Computed values

Ba2PCl in R-3m was studied in HSE06 hybrid DFT, where its theoretical band gap equals 1.90 eV.
MoF3 in Pm-3m was studied in HSE06 hybrid DFT, where its theoretical band gap equals 4.11 eV.
Within G0W0 with spin-orbit coupling, BaCaIrH5 in P4/nmm is found to have a theoretical band gap of 1.27 eV.
Within r²SCANh, Cd2Hf3O8 in C2/m is found to have a theoretical band gap of 4.49 eV.
In the lab, TlCl (CsCl structure, Pm-3m) shows a band gap of 3.25 eV (4.2 K, indirect, X6+ to R6-). TlCl in P63/mmc was studied in HSE06 hybrid DFT, where its theoretical band gap equals 2.82 eV.
Within r²SCAN+rVV10, Ca2OI2 in R-3m is found to have a theoretical band gap of 2.44 eV.
BaNiS2 in P4/nmm was studied in r2SCAN meta-GGA, where its theoretical band gap equals 0.00 eV.
LiThFeH5 in Imm2 was studied in r2SCAN meta-GGA, where its theoretical band gap equals 0.48 eV.
Cr2O4(IO3) in P1 was studied in r²SCAN+rVV10, where its theoretical band gap equals 1.34 eV.
KLa(CO3)2 in R-3 was studied in r²SCAN+rVV10, where its theoretical band gap equals 4.90 eV.
Within HSE06 hybrid DFT, Ba2InBSe5 in Pmm2 is found to have a theoretical band gap of 1.38 eV.
Sc4Hf6Ni9 in P-1 was studied in r2SCAN meta-GGA, where its theoretical band gap equals 0.00 eV.
Within DD-r²SCANH, Li3MgO(PO4) in Pna21 is found to have a theoretical band gap of 8.82 eV.
LiOsAs in P4/nmm was studied in r2SCAN meta-GGA, where its theoretical band gap equals 0.00 eV.
Ca3Mn2Bi2Te2 in R-3m was studied in HSE06 hybrid DFT, where its theoretical band gap equals 0.94 eV.
As measured, NaBiS2 (alloy, Fm-3m) has a band gap of 1.4 eV (nanostructure, optical absorption). Within evGW0, NaBiS2 in I41/amd is found to have a theoretical band gap of 1.36 eV.
Within r²SCAN+rVV10, TlTe3 in P4/mbm is found to have a theoretical band gap of 0.00 eV.
AgHg4O4F in C2/c was studied in DD-r²SCANH with spin-orbit coupling, where its theoretical band gap equals 2.41 eV.
Within r²SCAN+rVV10, Na2RuTaO6 in P21/c is found to have a theoretical band gap of 0.20 eV.
Within HSE06 hybrid DFT, LiSi2BO6 in P1 is found to have a theoretical band gap of 7.55 eV.
Ar2NaSbF6 in Fm-3m was studied in HSE06 hybrid DFT, where its theoretical band gap equals 7.34 eV.
RbBiF4 in I41md was studied in HSE06 hybrid DFT, where its theoretical band gap equals 6.34 eV.
CaAlSiH in P3m1 was studied in HSE06 hybrid DFT, where its theoretical band gap equals 0.89 eV.
Within evGW0, Mg3CdS4 in Cmmm is found to have a theoretical band gap of 3.11 eV.
Li3TeS3Cl in R3m was studied in HSE06 hybrid DFT, where its theoretical band gap equals 3.42 eV.
SrCa2F6 in P-3m1 was studied in evGW0, where its theoretical band gap equals 11.63 eV.
LiCaBi in Pnma was studied in HSE06 hybrid DFT, where its theoretical band gap equals 1.04 eV.
In experiments on Sr2GaSbO6 (I4/m), the band gap is 3.52 eV (powder, 295 K, diffuse reflectance). Within G0W0 with spin-orbit coupling, tetragonal double perovskite Sr2GaSbO6 is found to have a theoretical band gap of 3.88 eV.
BaHf(PO4)2 in P-3m1 was studied in HSE06 hybrid DFT, where its theoretical band gap equals 6.26 eV.
Within HSE06 hybrid DFT, Y4SbO4Br in Cmmm is found to have a theoretical band gap of 2.03 eV.
RbIn2NbSe6 in P1 was studied in HSE06 hybrid DFT, where its theoretical band gap equals 2.01 eV.
Rb2PbF6 in Fm-3m was studied in HSE06 hybrid DFT, where its theoretical band gap equals 5.62 eV.